cubic BN(110) surface, 9.0 Å thick film
functional: RPBE
calculated band gap: 2.35 eV
experiment: bulk BN (cubic, F-43m): band gap 6.0 eV (uncertainty 0.5 eV, X-ray emission spectra)

BaCa3Zn2N4 (Amm2)
functional: HSE03
calculated widest gap near the Fermi level: 1.052 eV
calculated gap between filled and empty levels: 1.052 eV

lonsdaleite-type Sn(101̄0) surface, H-capped slab of thickness 12.0 Å
functional: GGA-PBEsol
calculated smallest direct gap: 0.213 eV
experiment: bulk Sn (α, Fd-3m): band gap 0.0 eV (300 K)

ordered SnSe₀.₇₅S₁.₂₅ (Cm), two-dimensional crystal, 2 monolayers
functional: HSE
calculated band gap: 1.64 eV
experiment: bulk SnSe0.75S1.25 (alloy, P-3m1): optical gap 1.71 eV (300 K, piezoreflectance)

GeBiSbTe₄, As_Te center (next to 3 Bi and 3 Sb) in a sheet, doped with 25% arsenic
functional: GGA-PBE
lattice constant a: 4.173 Å
height between the outermost atoms: 10.80 Å
mean distance from the doped site to its 6 nearest neighbours: 2.983 Å
change in area per atom: -5.745 %

Sr₂ZrNbO₆ (P4/m)
functional: GGA-PBEsol
volume: 13.3 Å³ per atom

In3Al2GaN6 (C2/m)
functional: r²SCAN
bulk modulus: 219 GPa

ZrGeSi₂N₄O₂ (P1)
functional: MACE-MPA-0 (machine-learned potential)
energy of formation: -1.42 eV per atom

willemite-II Si₃N₄ (I4̄3d), v_Si× center, 28-atom supercell, N-rich conditions
functional: GGA-PBE
defect formation energy: 7.80 eV

Ta₂Nb₄CN₂ (C2)
functional: PET-OMat-S (machine-learned potential)
bulk modulus: 244 GPa

BiSbSeTe₂ (P1̄), v_Sb× center, calculated in a cell of 30 atoms
functional: r2SCAN+D3(BJ)
remark: doubtful
net spin moment of the cell: 0.453 μB
largest spin moment on one atom: 0.127 μB

β-Ag₂Te (P2₁/c), I_Te center, 1 in every 8 substituted
functional: GGA-PBEsol
lattice constant a: 7.819 Å
lattice constant b: 4.395 Å
lattice constant c: 9.111 Å
mean distance from the doped site to its 8 nearest neighbours: 3.059 Å
change in volume per atom: 1.165 %

WRh₃(0001) surface (P6₃/mmc), 6.5 Å thick film
functional: GGA-PBEsol
work function: 5.33 eV

AlCu, film with its surfaces parallel to the (112̄0) planes, film thickness ~10 Å
functional: GGA-PBEsol
lattice constant a: 4.039 Å
lattice constant b: 4.768 Å
mean distance to the nearest neighbour: 2.481 Å
height between the outermost atoms: 8.347 Å

Ta₂NbGe₄Si₂(001) surface (C222), 6.7 Å thick film
functional: GGA-PBE
work function: 4.26 eV

stishovite (SiO₂), (100)-oriented surface, 6.4 Å thick film
functional: PBE0@PBE
calculated smallest direct gap: 7.256 eV
experiment: bulk SiO2 (P42/mnm): optical gap 8.75 eV (single crystal, 290 K, optical absorption threshold)

Ca₂Pb₃Sn₃ (P4̄m2), Y_Ca center (next to 4 Pb and 8 Sn), doped with 12.5% yttrium
functional: GGA-PBEsol
lattice constant a: 4.779 Å
lattice constant c: 9.527 Å
mean distance from the doped site to its 12 nearest neighbours: 3.350 Å
change in volume per atom: -0.554 %

NiFe, film with its surfaces parallel to the (001) planes, ~9 Å thick ({10-10} of the parent hexagonal lattice)
functional: GGA-PBEsol
lattice constant a: 2.468 Å
lattice constant b: 4.054 Å
mean distance to the nearest neighbour: 2.424 Å
height between the outermost atoms: 6.917 Å

BiSb5Se9, sheet
functional: GGA-PBEsol
mean distance to the nearest neighbour: 2.819 Å
height between the outermost atoms: 6.867 Å
lattice constant a: 6.962 Å
mean distance from Bi to its 6 nearest neighbours: 2.942 Å
mean distance from Sb to its 6 nearest neighbours: 2.878 Å

Cs₂PbSnI₆ (P4/mmm)
functional: SevenNet-l3i5 (machine-learned potential)
energy of formation: -1.09 eV per atom

Ba₂IrO₄(001) surface (I4/mmm), 13.1 Å thick film
functional: r²SCAN
density of states within about 0.2 eV of the Fermi level: 0.499 states/eV per atom

TiMo₃CN₃ (P3m1), O_C center, 1 in every 4 substituted
functional: GGA-PBE
density of states within about 0.4 eV of the Fermi level: 0.367 states/eV per atom

InGa₂As₃(100) surface (I4̄m2), 4.2 Å thick film
functional: rVV10
electron affinity: 4.12 eV

MnP-type IrSi (Pnma), (100) surface, 8.3 Å film
functional: rev-vdW-DF2
density of states within about 0.2 eV of the Fermi level: 0.627 states/eV per atom

ordered Hf₀.₇₅Zr₀.₂₅Se₂ (P2/m), As_Se center (site 2 of 4), 1 in every 16 substituted
functional: r2SCAN+D3(BJ)
substitution energy: 2.29 eV

antifluorite Na₂O
functional: GGA-PBEsol
calculated smallest direct gap: 1.972 eV

t-ZrO₂(100) surface, 7.2 Å thick film
functional: GGA-PBEsol
ionization potential: 5.91 eV

TlGaGe2Te2 (R3m)
functional: DFT-LDA
volume: 28.6 Å³ per atom

LaRu₂Cd₂B (P4/mmm)
functional: GGA-PBEsol
density of states within about 0.4 eV of the Fermi level: 0.661 states/eV per atom

ordered Sn₀.₅Ge₀.₅O (P4/nmm), Ge_Sn× center, 32-atom cell, μ_i = μ_i(pure element)
functional: GGA-PBEsol
remark: doubtful: it includes the strain energy of another functional's geometry
defect formation energy: 0.47 eV

MoRu₂IrO₈ (Pm)
functional: MS2
density of states within about 0.4 eV of the Fermi level: 0.385 states/eV per atom
spin polarisation near the Fermi level: 12.39 %
largest spin moment on one atom: 0.953 μB

TiSnS₄ (F222)
functional: PBE0
calculated band gap: 1.98 eV